Simulation summary

rhombohedral Bi2FeAlO6 in R-3, biaxially strained by +1% in the (0001) plane | DFT (PBEsol) | highest spin moment of any atom: 3.940 μB
orthorhombic WTiO4 in Cmmm, biaxially strained by +2% in the (010) plane | DFT (PBE) | cell length a: 6.811 Å | lattice parameter b: 6.858 Å | unit-cell parameter c: 2.926 Å | theoretical density: 7.186 g/cm3 | avg. NN distance rNN: 2.010 Å | shortest O–neighbor distance in the first coordination shell: 2.002 Å
cubic KInSn in F-43m | PET-OMAD-S (machine-learned potential) | Hill shear modulus: 14.08 GPa | Hill-averaged Young's modulus: 35.95 GPa | C11: 52.58 GPa | C12: 13.91 GPa | C44: 11.36 GPa | Hill-averaged Poisson ratio: 0.276
tetragonal Cs3BrI2 in P4/mmm, biaxially strained by +0.5% in the (001) plane | MACE-MPA-0 (machine-learned potential) | lowest ω_opt(Γ) (< 0 if imaginary): 18.93 cm^-1
tetragonal Au2Cu2InBi in I4mm | MACE-MPA-0 (machine-learned potential) | volume: 20 Å³ per atom
RhTe in P63/mmc | DFT (PBEsol) | D(E) averaged from about 0.2 eV below to about 0.2 eV above EF: 0.612 states/eV per atom | Fermi velocity averaged over the Fermi surface: 5.150 10⁵ m/s | unscreened plasma energy averaged over polarisation directions: 5.850 eV | in-plane Drude plasma frequency: 5.434 eV | free-carrier plasma energy in the c direction: 6.603 eV | mean ρ0 × λ over crystal directions: 10.06 10⁻¹⁶ Ω m²
trigonal Sc2GaAlN4 in P3m1, biaxially strained by -3% in the (0001) plane | GW (G0W0 from PBEsol) | computed electronic band gap: 4.2 eV
monoclinic TiVO4 in Pc | DFT (PBEsol) | cell length a: 5.413 Å | lattice parameter b: 4.561 Å | unit-cell parameter c: 5.397 Å | theoretical density: 4.484 g/cm3 | avg. NN distance rNN: 1.852 Å | interaxial angle β in the conventional cell: 115.2 deg
monoclinic Zn2CdGa2GeO8 in Cm, -0.5% [010] uniaxial strain | PET-MAD-S 1.6 (machine-learned potential) | E_strain: 0.159 meV atom⁻¹ | stress along the uniaxial loading direction (positive for tension): -0.872 GPa
trigonal W2Sn2S3Se5 in P3m1 | DFT-LDA | D(E) averaged from about 0.4 eV below to about 0.4 eV above EF: 0.222 states/eV per atom
trigonal Al4TeSeS2 in P3m1, using the Ga4TeSeS2 cell parameters | HSEsol | computed direct gap Eg,dir: 1.928 eV
monoclinic SnGe2O6 in C2/c, biaxially strained by +0.5% in the (001) plane | rigid-ion Morse (force field) (remark: without LO-TO splitting) | highest Γ-point phonon frequency: 1026 cm^-1
rhombohedral LiBiSe3 in R-3c | DFT (PBEsol) | volume: 24 Å³ per atom
HfNb2V3N6 in P3m1, +1% uniaxial strain along [11-20] | BLYP | D(E) averaged from about 0.4 eV below to about 0.4 eV above EF: 0.402 states/eV per atom
Y2In3BP6 in Cm | DFT (PBE) | computed direct gap Eg,dir: 0.303 eV
monoclinic CHf2O6 in C2 | MACE-MPA-0+D3(BJ) (machine-learned potential) | lowest ω_opt(Γ) (< 0 if imaginary): 68.19 cm^-1
rhombohedral TaNb2TiC3 in R3m | DFT (PBE) | computed electronic band gap: 0.0 eV
trigonal YSc2N3 in P-3m1 | revPBE | formation energy from the elements: -1.9 eV/atom
monoclinic HfTi3N4 in C2/m, biaxially strained by -3% in the (100) plane | rev-vdW-DF2 | computed electronic band gap: 0.0 eV
monoclinic Y2Sc3N5 in C2/m, biaxially strained by +1% in the (100) plane | DFT (PBEsol) | volume: 13 Å³ per atom
tetragonal Ca3O2Se in I4/mmm | MACE-MPA-0 (machine-learned potential) (remark: without LO-TO splitting) | highest Γ-point phonon frequency: 392 cm^-1
monoclinic LaAs3O8 in Cm, 3 GPa | HSE06@PBE | computed electronic band gap: 2.2 eV
gamma-P3N5 in Imm2, biaxially strained by +2.4% in the (001) plane | PET-OMat-S (machine-learned potential) | volume: 10 Å³ per atom; vs observed: unstrained P3N5 (Imm2): volume 9.25 Å³/atom (diffraction)
w-BN in P6_3mc | r2SCAN meta-GGA | C33: 1064 GPa | C44: 348.6 GPa | Hill-averaged Poisson ratio: 0.116 | empirically estimated Vickers hardness: 60.98 GPa | longitudinal wave speed cL in a polycrystal: 16.33 km/s | speed of sound (shear waves, polycrystal): 10.77 km/s; vs observed: Knoop hardness 3400 kgf/mm² (wurtzite), longitudinal speed of sound 16000 m/s, or 16 km/s (wurtzite, orientational average, inelastic X-ray scattering), transverse speed of sound 11450 m/s (wurtzite, orientational average, inelastic X-ray scattering); BN (cubic, F-43m): Poisson's ratio 0.15
TiCuAl2 in Imm2 | DFT (PBEsol) | volume: 15 Å³ per atom
monoclinic SnGeTe2 in Cm | HSE06@PBE | computed electronic band gap: 0.5 eV
hexagonal BaAgAs in P6_3/mmc | HSEsol | computed electronic band gap: 0.6 eV
monoclinic Ge4SSe2Te in Pm, biaxially strained by +1% in the (001) plane | rev-vdW-DF2 (remark: doubtful) | conduction-band effective mass: 0.22 m₀
Ga3PSb2 in Imm2 | PET-OMat-S (machine-learned potential) | formation energy from the elements: -0.2 eV/atom
Fe2Ga in Cmmm | WC | computed electronic band gap: 0.0 eV
sulvanite Cu3VS4 in P-43m | r2SCAN meta-GGA | harmonic mean of the directional hole effective masses: 0.716 m₀
Pb4Nb2O9 in P-3m1, at 2 GPa | r2SCAN meta-GGA | conduction-band effective mass: 0.84 m₀